Simulation summary

| formula | space group | system | method | remark | theoretical min. direct gap [eV] | measured |
|---|---|---|---|---|---|---|
| In3GaSe2S2 | P3m1 | +1.5% biaxial strain in the (0001) plane | SCAN | - | 0.402 | - |
| MgSeO4 | Cmcm | on the lattice of MgCrO4 | PBEsol+U | - | 2.378 | - |
| InAlSe3 | Cm | - | SCAN | - | 1.386 | - |
| InPS4 | I-4 | -1.5% biaxial strain in the (100) plane | HSE06@PBE | - | 3.465 | unstrained InPS4 (I-4): band gap = 3.44 eV |
| GeBr4 | P-43m | - | HSE06@PBE | - | 3.569 | - |
| Al2InGaO6 | R3 | - | GW (G0W0 from PBE) | - | 5.357 | - |
| LaScO3 | P3m1 | - | GW (G0W0 from PBE) | - | 5.594 | LaScO3 (Pnma): band gap = 6.0 eV (onset of optical conductivity) |
| tetragonal PbTiO3 | P4mm | - | DFT-PBE | - | 2.892 | - |
| Zn3SeTe2 | Cmc21 | +4.5% biaxial strain in the (001) plane | HSEsol | - | 1.511 | - |
| HfZrS2Se2 | - | 2D form, -1% biaxial strain in its plane | DFT-PBEsol | - | 0.528 | - |
| GeSiO4 | Cmmm | -0.5% biaxial strain in the (100) plane | WC | - | 2.754 | - |
| Mo2S2SeTe | P3m1 | - | DFT (r2SCAN) | - | 0.517 | - |
| BaAl2TiO6 | P4/mmm | - | DFT-PBEsol | - | 0.914 | - |
| BaK2S2 | P-3m1 | - | DFT-PBEsol | - | 2.808 | - |
| monoclinic HfO2 | - | - | DFT (r2SCAN) | - | 4.665 | smallest direct gap = 5.61 eV (monoclinic, powder, 300 K, diffuse reflectance) |
| MoSSe | P-6m2 | -0.8% biaxial strain in the (0001) plane | GLLB-SC | - | 1.272 | - |
| HfSn2S3Se3 | P3m1 | - | hybrid DFT (HSE06) | - | 1.877 | - |
| In7AlP7As | Pm | +1.5% biaxial strain in the (001) plane | DFT (r2SCAN) | - | 0.978 | - |
| MgZn3O4 | P3m1 | - | GW (G0W0 from PBE) | - | 2.382 | MgZn3O4 (alloy, P63mc): band gap = 3.83 eV (film, optical absorption) |
| Pb2ZrTiO6 | I4mm | -2.4% biaxial strain in the (001) plane | DFT (r2SCAN) | - | 3.334 | - |
| Mg4SiGe | P4/mmm | - | DFT-PBE | doubtful: the gap is so narrow that the bands may be crossed or inverted | 0.169 | - |
| AlAs | - | +2.25% biaxial strain in the (001) plane | DFT (LDA) | - | 1.556 | unstrained AlAs (cubic, F-43m): smallest direct gap = 2.95 eV |
| Na4SnS4 | P-421c | +2% uniaxial strain along [110], other dimensions held | HSE06@PBE | - | 3.033 | - |
| Sc3GaAlN5 | R3m | on the lattice of Sc3InAlN5 | HSE03 | - | 2.579 | - |
| Sn3Si2GeO12 | P2 | at 2.5 GPa | HSE06@PBE | - | 3.707 | - |
| Cd3PbS4 | Amm2 | - | PBEsol+D3(BJ) | - | 1.510 | - |
| MgCdTe2 | P-4m2 | -1.6% uniaxial strain along [001] | GLLB-SC | - | 2.525 | - |
| GaB2N2P | Cm | - | DFT-PBEsol | - | 1.118 | - |
| cubic BaSnO3 | - | +2% biaxial strain in the (111) plane, other dimensions held | rev-vdW-DF2 | - | 0.817 | unstrained BaSnO3 (cubic perovskite, Pm-3m): smallest direct gap = 3.57 eV (single crystal, 300 K, STEM-EELS) |
| SnSi3 | P3m1 | - | DFT-PBE | doubtful: the gap is so narrow that the bands may be crossed or inverted | 0.110 | - |
| Cd4TeS3 | P-43m | +2.4% uniaxial strain along [111], other dimensions held | DFT-PBEsol | - | 0.553 | - |
| NaBiTi2O6 | P4/mmm | - | hybrid DFT (HSE06) | - | 3.775 | Na0.5Bi0.5TiO3 (alloy, R3c): optical gap = 3.03 eV (ceramic, direct-gap Tauc extrapolation, UV-visible Tauc plot) |